First-principles data

DFT-PBEsol predicts that NiMoF6 (space group R-3) has a shear modulus (VRH average) of 27.06 GPa, an E_VRH of 63.34 GPa, a C11 of 56.70 GPa, a C12 of -0.26 GPa, a C13 of 29.94 GPa and a C33 of 90.11 GPa.
PET-OMat-S (machine-learned potential) predicts that ordered Hf0.5Zr1.5ZnN (space group Cm) has a shear modulus (VRH average) of 73.87 GPa, an E_VRH of 184.4 GPa, a highest Γ-point phonon frequency of the simulation cell of 514.6 cm-1, an excess enthalpy over a mechanical mixture of R-3m Hf2ZnN and R-3m Zr2ZnN of -0.673 meV per atom, a ν (Hill average) of 0.248 and a longitudinal sound velocity v_l (polycrystalline) of 5.291 km s⁻¹.
DFT-PBEsol predicts that ordered K0.5Na0.5MgAs (space group P4mm) has a shear modulus (VRH average) of 16.52 GPa, an E_VRH of 42.17 GPa, a C11 of 73.86 GPa, a C12 of 7.94 GPa and a C13 of 19.36 GPa.
SevenNet-l3i5 (machine-learned potential) gives ZnAgLiBr4 (space group I-4) a shear modulus (VRH average) of 4.28 GPa, an E_VRH of 11.43 GPa, a C11 of 15.60 GPa, a C12 of 12.46 GPa, a C13 of 8.57 GPa and a C33 of 15.07 GPa.
PET-OMat-S (machine-learned potential) predicts that PtAg9 (space group P4/mmm) has a shear modulus (VRH average) of 25.71 GPa, an E_VRH of 70.86 GPa, a C11 of 144.1 GPa, a C12 of 60.79 GPa, a C13 of 87.45 GPa and a C33 of 111.9 GPa.
DFT-PBEsol gives fcc strontium a shear modulus (VRH average) of 6.41 GPa, an E_VRH of 16.44 GPa, a C11 of 15.89 GPa, a C12 of 10.92 GPa, a C44 of 11.83 GPa and a ν (Hill average) of 0.282. Experiment gives it a shear modulus of 6.03 GPa (α (A1), 298 K), a Young's modulus of 15.7 GPa (fcc, 300 K, annealed), a C11 of 17 GPa (from measured phonon spectra), a C12 of 9.9 GPa (single crystal, 298 K), a C44 of 9.9 GPa (from measured phonon spectra) and a Poisson's ratio of 0.284.
DFT-PBEsol predicts that InCrAu2O4 (space group C2/m) (remark: not the ground state) has a shear modulus (VRH average) of 43.83 GPa, an E_VRH of 120.2 GPa, a highest Γ-point phonon frequency of the simulation cell of 655.6 cm-1, a highest spin magnetic moment among all atomic sites of 2.557 Bohr magnetons, a ν (Hill average) of 0.372 and a longitudinal sound velocity v_l (polycrystalline) of 4.656 km s⁻¹.
SevenNet-l3i5 (machine-learned potential) predicts that TaHf3C (space group Pm-3m) has a shear modulus (VRH average) of 42.93 GPa, an E_VRH of 116.1 GPa, a C11 of 231.8 GPa, a C12 of 81.04 GPa, a C44 of 28.90 GPa and a ν (Hill average) of 0.353.
MACE-MPA-0 (machine-learned potential) predicts that GeSn8C (space group R3m) has a shear modulus (VRH average) of 12.25 GPa, an E_VRH of 33.48 GPa, a C11 of 56.86 GPa, a C12 of 33.27 GPa, a C13 of 30.35 GPa and a C33 of 76.03 GPa.
PET-OMat-S (machine-learned potential) gives Al4Ni5Ta (space group P4/mmm) a shear modulus (VRH average) of 65.37 GPa, an E_VRH of 173.4 GPa, a C11 of 208.3 GPa, a C12 of 142.3 GPa, a C13 of 150.2 GPa and a C33 of 199.9 GPa.
MACE-MPA-0 (machine-learned potential) gives Sn4Ge7Si (space group P3m1) a shear modulus (VRH average) of 26.18 GPa, an E_VRH of 68.66 GPa, a C11 of 92.30 GPa, a C12 of 42.51 GPa, a C13 of 40.02 GPa and a C33 of 118.2 GPa.
DFT-HSE06 predicts that AgLiO (space group Cmmm) has a shear modulus (VRH average) of 39.26 GPa, an E_VRH of 101.4 GPa, a highest Γ-point phonon frequency of the simulation cell of 614.8 cm-1, a ν (Hill average) of 0.291, a longitudinal sound velocity v_l (polycrystalline) of 4.745 km s⁻¹ and a transverse sound velocity v_t of the polycrystalline aggregate of 2.577 km s⁻¹.
MACE-MPA-0 (machine-learned potential) predicts that Zr2NbPd (space group P4/mmm) has a shear modulus (VRH average) of 35.99 GPa, an E_VRH of 98.52 GPa, a C11 of 183.9 GPa, a C12 of 111.6 GPa, a C13 of 85.69 GPa and a C33 of 192.1 GPa.
PBE0+SOC gives Cs4Ba3SrBi4 (space group I-42m) a shear modulus (VRH average) of 5.18 GPa, an E_VRH of 13.55 GPa, a highest Γ-point phonon frequency of the simulation cell of 116.6 cm-1, an excess enthalpy over a mechanical mixture of P4/nmm CsSrBi and P4/nmm CsBaBi of 1.955 meV per atom, a ν (Hill average) of 0.307 and a longitudinal sound velocity v_l (polycrystalline) of 1.986 km s⁻¹.
PET-OMAD-S (machine-learned potential) gives Rh2SrP2 (space group I4/mmm) a shear modulus (VRH average) of 36.64 GPa, an E_VRH of 95.66 GPa, a C11 of 181.5 GPa, a C12 of 83.26 GPa, a C13 of 49.50 GPa and a C33 of 83.94 GPa.
MACE-MPA-0 (machine-learned potential) predicts that Nb2TiSb (space group P42/mmc) has a shear modulus (VRH average) of 85.38 GPa, an E_VRH of 219.9 GPa, a C11 of 302.1 GPa, a C12 of 98.81 GPa, a C13 of 112.0 GPa and a C33 of 306.3 GPa.